DFT results

- Hf2AlC (No. 166): r2SCAN+SOC N(E) within ~0.2 eV of E_F 0.259 states/eV per atom, Fermi-surface average of v_F 5.940 10⁵ m/s
- SrMg2H6 (P-31m), -2.25% biaxial strain in the (11-20) plane, other dimensions held: vdW-DF-C09 total energy per atom referenced to zero strain 3.915 meV/atom, ⟨σ_∥⟩ (tension positive) -2.251 GPa
- boron monoselenide (BSe) (No. 42): HSE06+D3(BJ) theoretical lowest direct band-gap energy E_dir 3.990 eV
- calcium fluoride (CaF2) (No. 225), under uniaxial strain of +2% in the [110] direction, other dimensions fixed: LDA theoretical lowest direct band-gap energy E_dir 7.080 eV; vs experiment: unstrained CaF2 (Fm-3m): smallest direct gap = 12.1 eV (far-UV reflectance)
- ScPdAg (No. 42): r2SCAN unit-cell edge length a 4.872 Å, lattice parameter b 4.874 Å, unit-cell parameter c 8.922 Å, crystal density 8.128 g cm⁻³, mean nearest-neighbour distance 2.813 Å, average bond length from Ag to its 10 closest atoms 2.895 Å
- BaSrHgSb2 (No. 36): HSE06 enthalpy of formation -0.98 eV atom⁻¹
- RuCoNiAl3 (No. 99), (110) in-plane biaxial strain of -1%: r2SCAN atomic volume 12.0 A^3/atom
- YMgAl4 (No. 216): r2SCAN electronic mean free path ℓ at room temperature 4.148 nm
- V2PdN (No. 166): PBEsol ρ_0λ within the basal plane 5.905 10⁻¹⁶ Ω m², Poisson's ratio (Voigt–Reuss–Hill average) 0.311, polycrystalline longitudinal sound velocity 6.775 km s⁻¹, polycrystalline transverse sound velocity 3.547 km s⁻¹, Debye temperature from elastic constants 525.1 K
- BiSbAlS4Cl (No. 8): SevenNet-l3i5+D3(BJ) (machine-learned potential) minimum optical phonon frequency ω_min at the Γ point (imaginary modes negative) 38.98 1/cm
- wurtzite ZnO (P63mc), +3.6% shear strain between [1-100] and [11-20]: PBEsol total energy per atom referenced to zero strain 1.849 meV/atom, shear stress σ_s 1.377 GPa
- CaHfGa (No. 129): PBEsol theoretical bandgap 0.00 eV
- CuGa3P2Te2 (No. 115): PBEsol single-crystal elastic constant C33 102.7 GPa, single-crystal elastic constant C44 44.00 GPa, Poisson's ratio (Voigt–Reuss–Hill average) 0.280, polycrystalline longitudinal sound velocity 4.705 km s⁻¹, polycrystalline transverse sound velocity 2.600 km s⁻¹, Debye temperature from elastic constants 302.2 K
- CuAg8 (No. 139): GFN1-xTB (tight binding) minimum optical phonon frequency ω_min at the Γ point (imaginary modes negative) 75.20 1/cm
- MgCu2InGaS5 (No. 8): HSE06 enthalpy of formation -0.84 eV atom⁻¹
- In2Bi2Se5 (P-3m1), -3% biaxial strain in the (0001) plane: LDA atomic volume 25.1 A^3/atom
- Pb2SnZnSe4 (No. 6): HSE06 theoretical lowest direct band-gap energy E_dir 2.017 eV
- MgTe (F-43m): vdW-DF3-opt2 atomic volume 33.8 A^3/atom; vs experiment: MgTe (P63mc): volume = 33.00 Å³/atom (diffraction)
- W2V3 (No. 69): MACE-MPA-0 (machine-learned potential) bulk modulus 253 GPa
- AlB2-type VB2 (P6/mmm), +1.5% shear strain between [0001] and [1-100]: TPSS N(E) within ~0.2 eV of E_F 0.405 states/eV per atom, Fermi-surface average of v_F 4.966 10⁵ m/s
- La3O4Cl (No. 123): PBEsol (remark: doubtful: the cell is unstable against strain in DFT) single-crystal elastic constant C11 148.8 GPa, single-crystal elastic constant C12 48.14 GPa, single-crystal elastic constant C13 18.62 GPa, single-crystal elastic constant C33 68.95 GPa, single-crystal elastic constant C44 -8.84 GPa
- MgScRh4 (No. 216): HSE06 N(E) within ~0.2 eV of E_F 0.592 states/eV per atom
- SrCu2Ga3 (P6/mmm): PBEsol ρ_0λ within the basal plane 12.97 10⁻¹⁶ Ω m², c-axis resistivity–mean free path product 13.23 10⁻¹⁶ Ω m², Poisson's ratio (Voigt–Reuss–Hill average) 0.240, polycrystalline longitudinal sound velocity 4.655 km s⁻¹, polycrystalline transverse sound velocity 2.723 km s⁻¹, Debye temperature from elastic constants 348.2 K
- Ga2Sb (No. 194): SevenNet-l3i5 (machine-learned potential) enthalpy of formation 0.06 eV atom⁻¹